First-principles data

MnAu2Sn3 (P3m1) | r2SCAN | average volume per atom: 24.9 Å3/atom
Li2MnNb2O5 (R3m) | HSE06 | average volume per atom: 9.9 Å3/atom
Ga2B3 (C2/m) | r2SCAN | average volume per atom: 12.6 Å3/atom
Cs3Ag3Bi2 (I-43m) | r2SCAN | average volume per atom: 39.6 Å3/atom
Sr3NiO3(O2) (Pmm2) | r²SCAN+U | average volume per atom: 14.5 Å3/atom
MgAl3GeN5 (P21) | r2SCAN | average volume per atom: 10.9 Å3/atom
In7Si2 (C2/m) | r2SCAN | average volume per atom: 25.8 Å3/atom
MgRu2Te5 (Pnnm) | r²SCAN+rVV10 | average volume per atom: 23.5 Å3/atom
Ba2ThSnO6 (R-3) | r2SCAN | average volume per atom: 16.2 Å3/atom
V2O5 (Pnma) | r²SCAN+rVV10 | average volume per atom: 12.1 Å3/atom; vs lab value: V2O5 (Pmmn): volume 12.91 Å³/atom (diffraction)
BaIrO3 (Pm-3m) | r2SCAN | average volume per atom: 13.1 Å3/atom; vs lab value: volume 13.79 Å³/atom (diffraction)
SnVO3F (P21) | r²SCAN+rVV10 | average volume per atom: 11.4 Å3/atom